Q: What does HSEsol+SOC give for Mg3CdO4 (space group P-4m2)?
A: The calculated direct band gap is 3.201 eV.

Task: estimate the HISS result for 2H-WSe2 (+2.4% shear, axes [11-20] and [1-100]).
Answer: calculated direct band gap 2.122 eV
Experimentally, WSe2 (P63/mmc) has a smallest direct gap of 1.69 eV (as the energy of the A exciton, extrapolated to 0 K, by reflectance contrast spectroscopy, on a flake 20 nm thick).

Task: estimate the DFT-r2SCAN result for NbInO4 (space group I4_1/a).
Answer: calculated direct band gap 2.930 eV

Task: estimate the DFT-HSE06 result for Ag2Te (space group Cmcm).
Answer: calculated direct band gap 1.229 eV

Q: What does HISS give for Cd5S2Se2Te (space group R3m)?
A: The calculated direct band gap is 1.107 eV and the directionally averaged hole effective mass (harmonic mean) is 0.346 m₀.

Q: What does DFT-HSE06 give for GaInRb2H4 (space group Amm2)?
A: The calculated direct band gap is 1.635 eV.

Task: estimate the DFT-HSE06 result for AlGa3P3Sb (space group Amm2) (in the Ga3AlP3As lattice).
Answer: calculated direct band gap 1.053 eV

Task: estimate the vdW-DF-cx result for YAlCl6 (space group C2).
Answer: calculated direct band gap 4.546 eV

Q: What does PBE0 give for MgCd2HgTe4 (space group Pm) (at 2 GPa)?
A: The calculated direct band gap is 2.067 eV.

Q: What does DD-r²SCANH give for Zr2HfSiC4 (space group P3m1) (+0.75% (11-20) biaxial strain)?
A: The calculated direct band gap is 1.630 eV.

Q: What does DFT-HSE06 give for Ga2AgNaTe4 (space group I-4)?
A: The calculated direct band gap is 1.617 eV.

Task: estimate the evGW0@PBEsol result for Cu3TaS3Te (space group R3m) (+2.25% shear strain between [0001] and [1-100]) (remark: doubtful: the step to a band edge, which was taken from another method's bands, may not hold here).
Answer: calculated direct band gap 3.103 eV

Q: What does AM05 give for CaSrO2 (space group P4/mmm)?
A: The calculated direct band gap is 3.271 eV.

Q: What does r²SCAN+rVV10 give for Sb2Te3 (space group P2_1/m)?
A: The calculated direct band gap is 0.392 eV.

Task: estimate the DFT-HSE06 result for VKCl6 (space group R-3) (in the RbVCl6 lattice).
Answer: calculated direct band gap 2.032 eV

Task: estimate the DFT-PBEsol result for AlB4N5 (space group I-4m2).
Answer: calculated direct band gap 3.530 eV